Computed values

MoO3 (P212121)
functional: DFT-r2SCAN
volume per atom: 14 Å^3/atom
lab value: MoO3 (Pnma): volume 12.69 Å³/atom (diffraction)

Ag4Pd5Y (Cmmm, No. 65)
functional: DFT-r2SCAN
volume per atom: 17 Å^3/atom

RhInLi2F8 (P21212, No. 18)
functional: DFT-r2SCAN
volume per atom: 11 Å^3/atom

W2TlSbSe6 (Pc, No. 7)
functional: HSE06+D3
volume per atom: 23 Å^3/atom

WCdCa5O6F6 (P1, No. 1)
functional: DFT-r2SCAN
volume per atom: 14 Å^3/atom

HfAl4C4 (R-3m)
functional: DFT-r2SCAN
volume per atom: 12 Å^3/atom

Ni8La3CsGe8 (P4/mmm, No. 123)
functional: DFT-r2SCAN
volume per atom: 19 Å^3/atom

LiHg2GaSe4 (Pna21)
functional: DFT-r2SCAN
volume per atom: 26 Å^3/atom

Ga3SeS2 (Cmcm)
functional: DFT-HSE06
volume per atom: 26 Å^3/atom

Zn15Ca6Sb14 (P3, No. 143), nonmagnetic calculation
functional: HSEsol
volume per atom: 25 Å^3/atom

SnZn6Cu12Si5Te12S12 (C2, No. 5)
functional: r²SCANh
volume per atom: 22 Å^3/atom

K2TeO3 (P-3, No. 147)
functional: r²SCAN+rVV10
volume per atom: 19 Å^3/atom
lab value: volume 20.11 Å³/atom (diffraction)

In3AsSe6 (P-1), no spin
functional: r²SCAN+rVV10
volume per atom: 26 Å^3/atom

Sn3Ta9N4 (P63/mcm, No. 193)
functional: DFT-PBEsol
volume per atom: 16 Å^3/atom

La9BaAs8SeS (Cm, No. 8)
functional: r²SCAN+rVV10
volume per atom: 30 Å^3/atom

Cs8TaNbAs2S6 (P1)
functional: HSE06+D3
volume per atom: 35 Å^3/atom

PaYAs3 (P4/nmm, No. 129)
functional: DFT-r2SCAN
volume per atom: 23 Å^3/atom

LaB2C (Pmma, No. 51)
functional: DFT-r2SCAN
volume per atom: 13 Å^3/atom

LaBi5Se4S4 (R-3m)
functional: r²SCAN+rVV10
volume per atom: 28 Å^3/atom

Zr12Hf4C15 (Im-3m, No. 229)
functional: DFT-r2SCAN
volume per atom: 13 Å^3/atom

NbMoO4 (I41md)
functional: DFT-r2SCAN
volume per atom: 11 Å^3/atom

Mn8BeCa7Te8O48 (P1, No. 1)
functional: r²SCAN+U
volume per atom: 12 Å^3/atom

VAl31Te18S30 (P1, No. 1)
functional: DFT-r2SCAN
volume per atom: 26 Å^3/atom

Ba3Na5KO6 (P21/m, No. 11)
functional: r²SCAN+rVV10
volume per atom: 17 Å^3/atom